* C6H10CoO6 (C2/c): HSE calculated E_gap 3.64 eV
* tetragonal RbLiMnI4 (rubidium lithium manganese iodide) (I-4): HSE calculated E_gap 4.07 eV
* rhombohedral Rb2U3IrO12 (rubidium uranium iridium oxide) (R-3m): HSE calculated E_gap 1.37 eV
* monoclinic K2Al2O3F2 (C2/m): HSE calculated E_gap 5.83 eV
* orthorhombic CoRuO4 (cobalt ruthenium oxide) (Pnc2): HSE calculated E_gap 0.50 eV
* orthorhombic gallium tantalate (Cmmm): HSE calculated E_gap 3.63 eV [experiment: GaTaO4 (P2/c): band gap 4.61 eV (powder, diffuse reflectance)]
* monoclinic BaAgZnF7 (barium silver zinc fluoride) (P21/c): HSE calculated E_gap 2.70 eV
* cubic Cs4NaHg3F12 (cesium sodium mercury fluoride) (Im-3m): HSE calculated E_gap 0.00 eV
* monoclinic NaZnO (sodium zinc oxide) (C2/m): HSE calculated E_gap 1.59 eV
* monoclinic Mg2PtSi2 (magnesium platinum silicide) (C2/m): r²SCAN calculated E_gap 0.00 eV
* monoclinic RbIn2TaCl8 (rubidium indium tantalum chloride) (P2/m): HSE calculated E_gap 1.51 eV
* tetragonal La2TiZnAs2O2 (P-4m2): r²SCAN calculated E_gap 0.00 eV
* monoclinic Na3TmBi2Se6 (sodium thulium bismuth selenide) (C2/m): HSE (remark: 4f levels left out) calculated E_gap 2.34 eV
* orthorhombic Cs2CuAuF8 (cesium copper gold fluoride) (Immm): r2SCAN+U calculated E_gap 1.70 eV
* orthorhombic K2NaMgBr5 (potassium sodium magnesium bromide) (Cmc21): HSE calculated E_gap 5.10 eV
* rhombohedral CdThBr6 (cadmium thorium bromide) (R-3): HSE calculated E_gap 4.10 eV